{"compound": "O8 Ti1 V3", "space_group": "Immm, orthorhombic", "method": "PBE", "volume [Å³/atom]": 10.2}
{"compound": "S6 Sn2 Zr1", "space_group": "C2/m, monoclinic", "system": "(001) biaxial strain, ε∥ = -2.25%, ε⊥ = 0", "method": "GLLB-SC", "hole mass (harmonic mean over directions) [m_e]": 0.771}
{"compound": "anatase (titanium dioxide)", "method": "PBEsol", "calculated band gap [eV]": 2.08, "experiment": "band gap 3.23 eV (anatase)"}
{"compound": "scandium aluminate (ScAlO3)", "space_group": "R3c, rhombohedral", "system": "+0.8% (0001) biaxial strain", "method": "PET-MAD-S 1.6 (machine-learned potential)", "energy relative to the unstrained cell [meV/atom]": 1.880, "mean in-plane stress, positive in tension [GPa]": 3.861}
{"compound": "LiLaSnP2", "space_group": "Pmmm", "method": "PBEsol", "density of states within about 0.2 eV of the Fermi level [states/eV per atom]": 0.293}
{"compound": "Ag1 Nb1", "space_group": "Cmmm, orthorhombic", "method": "PBEsol", "lattice constant a [Å]": 3.333, "lattice constant b [Å]": 4.262, "lattice constant c [Å]": 4.771, "density [g/cm³]": 9.838, "mean distance to the nearest neighbour [Å]": 2.705, "shortest distance from Ag to another atom [Å]": 2.705}
{"compound": "B2 C1 S1", "space_group": "R3m, rhombohedral", "system": "pressurized to 3 GPa", "method": "LDA", "calculated band gap [eV]": 0.84}
{"compound": "ordered W0.5Mo0.5S2", "space_group": "P-6m2, hexagonal", "method": "optB88-vdW", "elastic constant C33 [GPa]": 58.98, "elastic constant C44 [GPa]": 15.13, "Poisson's ratio (Hill average)": 0.234}
{"compound": "TiCoNiSi6", "space_group": "P3m1", "system": "at 7.5 GPa", "method": "revPBE", "density of states within about 0.2 eV of the Fermi level [states/eV per atom]": 0.247}
{"compound": "ordered Sn0.5Si0.5C", "space_group": "P3m1, trigonal", "system": "-1.2% (0001) biaxial strain", "method": "PBEsol", "hole mass (harmonic mean over directions) [m_e]": 0.453}
{"compound": "Co3 Cu5 Ru2", "space_group": "P-6m2, hexagonal", "method": "PBE", "density of states within about 0.2 eV of the Fermi level [states/eV per atom]": 0.840, "spin polarisation near the Fermi level [%]": -15.74, "largest spin moment on one atom [μB]": 1.386}
{"compound": "Ge1 Hf1 O4", "space_group": "Cmmm, orthorhombic", "method": "rSCAN", "mean electron mass [m_e]": 0.37}
{"compound": "Cd1 Ge2 N4 Sn1", "space_group": "Cm, monoclinic", "system": "at the lattice parameters of SnZnGe2N4", "method": "PBE", "remark": "doubtful: the gap is so narrow that the bands may be inverted", "mean electron mass [m_e]": 0.49}
{"compound": "body-centered cubic titanium", "method": "LDA", "volume [Å³/atom]": 16.0, "experiment": "volume 17.68 Å³/atom (298 K, diffraction)"}
{"compound": "silica (SiO2)", "space_group": "I4_1/amd, tetragonal", "system": "(100) biaxial strain, ε∥ = +4.5%, ε⊥ = 0", "method": "non-SCC DFTB (tight binding)", "energy relative to the unstrained cell [meV/atom]": 64.88, "mean in-plane stress, positive in tension [GPa]": 25.42}
{"compound": "In2SeS", "space_group": "P-6m2", "method": "HSE06", "calculated band gap [eV]": 1.35}